Simulation summary

[PBEsol] ScGa₃O₆ [R3]: E_form = -2.3 eV per atom
[PBE] Ti, (11-20) film, about 7 Å thick, with Al for the outermost Ti: DOS near E_F (about ±0.2 eV) = 0.912 states/eV per atom
[PW91] MgZnSiO4 [I212121], Al substituting for Zn, 1 in 4 (remark: doubtful): total spin magnetic moment of the cell = 0.270 Bohr magnetons, largest on-site spin moment = 0.050 Bohr magnetons
[PBE] CoPd [C2/m], (100) surface, 4.4 Å film: mean nearest-neighbour (NN) spacing = 2.476 angstrom, film thickness measured between the outermost atomic centers = 2.300 angstrom, minimum distance between any two atoms = 2.391 angstrom
[HSE06] HfZrS₄ [C2/m], two-dimensional (2D) nanosheet, 1 layer: ionisation energy = 6.9 eV
[rVV10] PdTa₂S₅Se [Cm], two-dimensional (2D) nanosheet, 2 layers (remark: doubtful): WF = 5.5 eV
[r2SCAN] TiTaSi4 [F222], (110) surface, 8.3 Å film: mean nearest-neighbour (NN) spacing = 2.509 angstrom, film thickness measured between the outermost atomic centers = 7.239 angstrom, minimum distance between any two atoms = 2.464 angstrom
[PBE] InSb, arsenic substituting for antimony, 1 in 16 (remark: doubtful): energy of substitution = -0.1 eV
[PBEsol+D3(BJ)] GeAsSe [Pnna], two-dimensional (2D) nanosheet, 3 layers: electron effective mass m* = 0.48 m_0
[PBE] Td-WTe₂, two-dimensional (2D) nanosheet, 2 layers: WF = 4.4 eV [expt.: WTe2 (Pmn21): work function = 4.9 eV ((001) face, laser ARPES)]
[PBEsol] Co [Fm-3m]: DOS near E_F (about ±0.2 eV) = 1.138 states/eV per atom, average v_F = 3.768 10⁵ m/s, electron spin polarization in an energy window around E_F = -74.09 %, largest on-site spin moment = 1.630 Bohr magnetons [expt.: Co (cubic close-packed (fcc), nanocrystalline, Fm-3m): ordered moment = 1.8 μB (film, 21.6 nm, for Co, 300 K, SQUID magnetometry)]
[PBEsol] Hf2Zr2Si4SeS3 [I4mm] (remark: doubtful: it includes the strain energy of another functional's geometry): alloy formation enthalpy from the P4mm parent compounds HfZrSi₂S₂ and HfZrSi₂Se₂ = 11.46 meV/atom
[LDA] Ti2CN [R-3m], neutral H interstitial, 28-atom cell: DOS near E_F (about ±0.4 eV) = 0.310 states/eV per atom
[PBEsol] In₃GaAlP₅ [Imm2]: volume per atom = 23 Å³/atom
[PW91] Sb4S3SeTe2, Sn substituting for Sb (site 3 of 4) in a sheet, 1 in 16 (remark: doubtful): WF = 4.8 eV
[PBEsol] InGa₃As₄ [Cm], (010) surface plane, 8.3 Å film (remark: doubtful: it includes the strain energy of another functional's geometry): E_surf = 0.6 J/m2
[rev-vdW-DF2] MoSeTe [P3m1], two-dimensional (2D) nanosheet, 1 layer (remark: doubtful): ionisation energy = 5.7 eV
[rev-vdW-DF2] TaNbMo2Se8 [Pmm2]: computed E_g = 0.0 eV
[LDA] CoCrS₂Br₂ [Pmm2] (remark: doubtful: it includes the strain energy of another functional's geometry): E_form = -0.8 eV per atom
[MACE-MPA-0 (machine-learned potential)] GeSi₄ [C2/m], (100) surface plane, 11.3 Å film, hydrogen-capped: surface formation energy with respect to the bulk and H₂ molecules = 0.197 J/m2
[r2SCAN] Rb₂Au₂ICl₅ [P1]: E_form = -1.2 eV per atom
[BLYP] Bi₃SbS₂Te₄ [Cm], (010) surface plane, 6.3 Å film: computed E_g = 0.6 eV
[PET-OMAD-S (machine-learned potential)] rock-salt TiN [Fm-3m], (001) surface, 10.6 Å film: E_surf = 1.4 J/m2
[PBEsol] VNiSi [F4̄3m]: lattice parameter along the a axis = 5.420 angstrom